Calculated properties

## elemental tantalum, (111)-oriented film, thickness of about 10 Å, with substitution of the outermost Ta by Nb
DFT-LDA results
density of states N(E) averaged over approximately E_F ± 0.2 eV: 1.219 states/eV per atom

## WSSe (R3m), sheet, 1 layer
HSE results
calculated band gap: 2.39 eV
experiment: WSSe (R3m): optical gap = 1.77 eV (film, 1 layer, 295 K, micro-photoluminescence peak)

## D019 MoCo3 (0001), d_slab = 4.1 Å
EAM (force field) results
γ_surf: 1.76 J/m^2

## gahnite (zinc aluminate), H_i (q = 0) defect, 28-atom supercell, referenced to the pure elements
GGA-PBEsol results
energy of formation: 2.77 eV

## tetragonal FeCu3 (P4/mmm)
SevenNet-l3i5 (machine-learned potential) results
shear modulus (VRH average): 46.83 GPa
E_Hill: 129.6 GPa
elastic stiffness coefficient c11: 291.2 GPa
elastic stiffness coefficient c12: 113.8 GPa
elastic stiffness coefficient c13: 153.5 GPa
elastic stiffness coefficient c33: 247.3 GPa

## PtTe2 (C2/m)
PBE+D3(BJ) results
V/N: 24.1 Å3/atom
experiment: PtTe2 (P-3m1): volume = 24.43 Å³/atom (diffraction)

## rhombohedral BST 50/50 (R3m), Cl_O defect (6-fold site), 16.7% Cl doping
GGA-PBE results
lattice constant a: 6.000 Å
cell length c: 14.51 Å
average distance from the dopant site to its nearest neighbor: 2.427 Å
volume change per atom: 12.15 %

## orthorhombic WMo3S8 (Pmm2), V_S (q = 0) defect (site 1 of 4), 24-atom simulation cell
PBE0@PBE results
calculated widest gap in the density of states around E_F: 1.406 eV
calculated energy gap between occupied and unoccupied states: 1.406 eV

## Na2Te, (110) film, about 8 Å thick
HSE06@PBE results
electron affinity: 2.52 eV

## monoclinic MgHg2Zn3S6 (Cm), Zn_i (q = 0) defect, 24-atom supercell, referenced to the pure elements
PBE+D3 results
remark: doubtful: it includes the strain energy of another functional's geometry
energy of formation: 1.04 eV

## ε-Cu3Sn (1 0 0) (Pmmn), d_slab = 8.5 Å
WC results
calculated band gap: 0.00 eV
experiment: bulk Cu3Sn (Cmcm): band gap = 0 eV (metallic, no gap)

## B1 yttrium(III) nitride (0 0 1), d_slab = 7.4 Å
PW91 results
calculated band gap: 0.37 eV
experiment: bulk YN (Fm-3m): band gap = 1.5 eV

## tetragonal Fe4Co3Ni (I4/mmm)
r²SCAN results
density of states N(E) averaged over approximately E_F ± 0.4 eV: 0.667 states/eV per atom
spin polarisation in the vicinity of the Fermi level: -59.97 %
maximum local spin moment: 3.103 Bohr magnetons

## orthorhombic W2MoSi6 (0 0 1) (C222), d_slab = 19.8 Å
r²SCAN results
E_vac − E_F: 4.20 eV

## hexagonal Hf3ZrNb4N8 (P-6m2)
r²SCAN+D3(BJ) results
density of states N(E) averaged over approximately E_F ± 0.4 eV: 0.353 states/eV per atom

## AgAuPb8 (C222)
PBE+D3(BJ) results
density of states N(E) averaged over approximately E_F ± 0.4 eV: 0.465 states/eV per atom
largest normal-mode wavenumber at the simulation cell's Brillouin-zone center: 128.2 cm-1